First-principles data

hexagonal TaWS4 [P-6m2]
functional: rVV10
density of states within about 0.4 eV of the Fermi level: 0.333 states/eV per atom

orthorhombic potassium stannate [Pnma], neutral Sn-site vacancy (VSn), 24-atom cell
functional: PBEsol
mean outward shift of the defect site's first shell of neighbours: 0.524 Å
largest shift of a host atom: 1.745 Å

Ge3Si [P3m1], neutral Si vacancy (site 2 of 2), 32-atom cell
functional: PBEsol
mean outward shift of the defect site's first shell of neighbours: -0.222 Å
largest shift of a host atom: 0.561 Å

Cu [Fm-3m], (111) surface, 12.3 Å film
functional: PBEsol
surface energy: 1.62 J/m²
experiment: Cu (Fm-3m): mean surface energy = 1.67 J/m² (near melting point)

WS2 [P63/mmc], sheet, 2 layers
functional: HSEsol
electron affinity: 3.79 eV
experiment: WS2 (R3m): electron affinity = 3.62 eV (film, 1 layer, inverse photoemission with UPS)

InGaN2 [P3m1], neutral In vacancy (site 2 of 3), 36-atom cell
functional: PBEsol
net spin moment of the cell: 3 μB
largest spin moment on one atom: 0.481 μB

Rb4SeS4 [P-43m]
functional: MACE-MPA-0 (machine-learned potential)
energy of formation: -0.68 eV per atom

orthorhombic ordered GaP0.4As0.6 [Imm2]
functional: PBEsol
lowest optical phonon at the zone centre (negative if imaginary): 64.77 cm⁻¹

trigonal ordered Mg0.25Cd0.5Zn0.25S (11-20) [P3m1], 6.0 Å film
functional: PBEsol
surface energy: 0.46 J/m²

fluorite-type CoSi2 [Fm-3m], (111) surface, 6.2 Å film
functional: PBEsol
density of states within about 0.2 eV of the Fermi level: 0.556 states/eV per atom

rhombohedral ordered In0.5Al0.5N [R3m]
functional: PBEsol
lattice constant a: 3.300 Å
lattice constant c: 16.39 Å
density: 5.471 g/cm³
mean distance to the nearest neighbour: 1.951 Å
mean distance from Al to its 4 nearest neighbours: 1.953 Å

orthorhombic lead(II) bromide [Cmce]
functional: rev-vdW-DF2
lattice constant a: 4.463 Å
lattice constant b: 7.526 Å
lattice constant c: 12.93 Å
density: 5.613 g/cm³
mean distance to the nearest neighbour: 3.050 Å
mean spacing of the layers: 6.464 Å
experiment: PbBr2 (Pnma): density = 6.66 g/cm³ (298 K)

monoclinic ordered WS1.5Se0.5 [Cm]
functional: PBEsol
theoretical smallest direct gap: 1.487 eV

triclinic ordered Ge1.5Sn0.5SiN4 [P1]
functional: PET-MAD-S 1.6 (machine-learned potential)
longitudinal speed of sound in a polycrystal: 8.188 km/s
transverse speed of sound in a polycrystal: 4.450 km/s
elastic Debye temperature: 659.5 K

2H delafossite cuprous aluminate (11-20), 7.1 Å film
functional: PBEsol
ionization potential: 4.71 eV

ilmenite sodium antimonate (10-11), 13.5 Å film
functional: r2SCAN
electron affinity: 4.38 eV

monoclinic ordered Ge1.5Si1.5N4 [C2], Al dopant on a Si site (AlSi) (site 2 of 2), 1 in 6
functional: r2SCAN
net spin moment of the cell: 0.999 μB
largest spin moment on one atom: 0.099 μB

monoclinic Ga6SeS5 [Cm], 2D slab, 2 layers
functional: PBE+D3(BJ)
remark: doubtful
electron affinity: 4.09 eV

In2Al2AsSb3 [Pm], Ge substituting for As (site 1 of 2), 1 in 4
functional: PET-OMat-S+D3(BJ) (machine-learned potential)
substitution energy: 0.87 eV

FeSi-type ruthenium monosilicide (001) [P213], 7.1 Å film
functional: PET-MAD-S 1.6 (machine-learned potential)
surface energy: 2.34 J/m²

Ti2PdZn [P4mm], (110) surface, 9.0 Å film
functional: PBE
density of states within about 0.2 eV of the Fermi level: 0.802 states/eV per atom

diamond cubic Si [Fd-3m], (001) surface, 8.2 Å film, hydrogen-capped
functional: PBEsol
surface energy relative to the bulk and H2 molecules: 0.486 J/m²

monoclinic Hf2ZrS6 [C2/m], 2D slab, 2 layers
functional: HSE06@PBE
electron affinity: 4.87 eV

high-temperature tetragonal niobium oxide phosphate, neutral O-site vacancy (VO) (next to 1 P), 28-atom cell, from the pure elements
functional: SevenNet-0+D3(BJ) (machine-learned potential)
defect formation energy: 4.97 eV